DFT results

formula & space group & experiment & theory & result \\
\hline
cubic CdSe & F-43m & a = 6.05 Å (sphalerite, 298 K) & B3LYP & unit-cell edge length a 6.237 angstrom \\
AlB2-type MgB2 & - & a = 3.086, c = 3.524 Å (hexagonal) & r2SCANh & unit-cell edge length a 3.074 angstrom; c 3.487 angstrom \\
hexagonal Pt2B & P63/mmc & - & PBEsol & unit-cell edge length a 2.899 angstrom; c 10.342 angstrom \\
A15 V3Sn & Pm-3n & a = 4.94 Å (powder) & HSE06 & unit-cell edge length a 5.090 angstrom \\